* YZr3 (space group Pmm2): r2SCAN formation energy 0.06 eV/atom
* SrLuZn2Si2 (space group P-3m1): r2SCAN density of states within about 0.2 eV of the Fermi level 0.427 states/eV per atom, Drude plasma energy (mean over directions) 3.225 eV, Drude plasma energy (in the basal plane) 3.836 eV, Drude plasma energy (along c) 1.333 eV, resistivity times mean free path, ρλ (mean over directions) 22.57 10⁻¹⁶ Ω m², resistivity times mean free path, ρλ (in the basal plane) 16.61 10⁻¹⁶ Ω m²
* wurtzite BeS (space group P63mc): r2SCAN highest zone-centre vibration of the computed cell 609.5 cm⁻¹
* Rb2NaHgF6 (space group Fm-3m), in the Rb2NaZnF6 lattice: PBEsol (remark: doubtful: the average over energy may be far from the value at the Fermi level itself, and can even change the other way) density of states within about 0.2 eV of the Fermi level 0.809 states/eV per atom
* VFePt2 (space group P4/mmm): MS0 (remark: doubtful) density of states within about 0.2 eV of the Fermi level 0.439 states/eV per atom, mean Fermi velocity 3.942 10⁵ m/s, spin polarisation near the Fermi level -61.03 %, largest spin moment on one atom 2.983 μB
* ordered NaCl0.5Br0.5 (space group R-3m): HSE06+BSE binding energy of the lowest direct exciton 0.710 eV, energy of the lowest bright exciton 4.759 eV, refractive index at 589 nm with excitons 1.840
* ordered Sn0.5Ge0.25Si0.25 (space group Pmm2): PBEsol formation energy 0.11 eV/atom
* CsCl-type BaTe: PBEsol volume 36.1 Å³/atom [observed: BaTe (Fm-3m): volume = 42.62 Å³/atom (diffraction)]
* Ba2La4SO7 (space group R3m), +3% biaxial strain in the (0001) plane: GAM volume 23.2 Å³/atom
* GaAl6Sb7 (space group R3m): GW (G0W0@PBE) theoretical band gap 1.36 eV
* Ag2CuGeS4 (space group I-4): vdW-DF2 formation energy -0.36 eV/atom
* CuAuIn2S4 (space group I-4): PET-MAD-S 1.6 (machine-learned potential) lowest optical phonon at the zone centre (negative if imaginary) -41.58 cm⁻¹
* MgCd2ZnSe4 (space group Amm2): PBEsol hole mass (harmonic mean over directions) 0.234 m_e, shear modulus (Hill average) 17.54 GPa, Young's modulus (Hill average) 47.40 GPa, Poisson's ratio (Hill average) 0.352, longitudinal speed of sound in a polycrystal 3.908 km/s
* SnSiGe2 (space group P-4m2), -2.25% biaxial strain in the (001) plane: SCAN volume 24.1 Å³/atom
* MnCo2Ga3 (space group P4/mmm), under biaxial strain of -1.2% in the (110) plane: HSE06 magnetic moment 0.99 μB/atom
* KSmSe2 (space group R-3m), under 1.5 GPa pressure: CHGNet 0.3.0 (machine-learned potential) volume 29.5 Å³/atom
* HgBe4Se2Te3 (space group R3m): r2SCAN (remark: doubtful) electron effective mass 0.49 m_e
* Ta3Pt4 (space group I4/mmm): r2SCAN-L formation energy -0.66 eV/atom
* W3Ge (space group P4/mmm): optPBE-vdW volume 15.9 Å³/atom
* Cs2MgH4 (space group I4/mmm): PBEsol (remark: without LO-TO splitting) highest zone-center phonon 1032 cm-1
* Al3P2As (space group I-4m2): PBEsol formation energy -0.52 eV/atom
* Ag3PdNi (space group P2/m), under 4 GPa pressure: r2SCAN density of states within about 0.2 eV of the Fermi level 0.516 states/eV per atom
* LiBiW2O8 (space group I-4): r2SCAN density 7.684 g/cm³, mean distance to the nearest neighbour 1.896 Å, lattice constant a 5.231 Å, lattice constant c 11.24 Å, mean distance from the Li site to its 8 nearest neighbours 2.440 Å
* γ-TeO2 (space group P212121), -3.6% uniaxial strain along [100], other dimensions held: PBEsol theoretical band gap 2.94 eV [observed: unstrained TeO2 (P41212): band gap = 3.58 eV (powder, 295 K, diffuse reflectance)]
* ordered Hg0.4Zn0.6S0.8Se0.2 (space group R3m): PBEsol bulk modulus 66 GPa
* Li2SrI4 (space group C2/m): HSE06 lowest optical phonon at the zone centre (negative if imaginary) 28.22 cm⁻¹
* NiPtB2 (space group I-4m2), at 4.5 GPa: PBEsol (remark: without LO-TO splitting) highest zone-center phonon 987 cm-1
* ScLu2AlO6 (space group C2/m), in the ScIn2AlO6 lattice: DD-r2SCANH theoretical smallest direct gap 6.561 eV
* In7N2P4As (space group R3m), uniaxial strain ∥ [11-20]: -0.75%: r2SCAN (remark: without LO-TO splitting) highest zone-center phonon 516 cm-1
* Cs2GeP2 (space group Ibam): HSEsol+SOC theoretical band gap 1.88 eV
* ordered SnSe0.5Te0.5 (space group R-3m): PBEsol (remark: without LO-TO splitting) highest zone-center phonon 147 cm-1
* Ti3N4 (space group C2/m): optB86b-vdW hole mass (harmonic mean over directions) 0.501 m_e